In the lab, LaAuIn (P-62m) shows a volume of 24.79 Å³/atom (diffraction). Calculations on LaAuIn (Pnma) with r²SCAN yield a cell volume per atom of 26 Å^3/atom.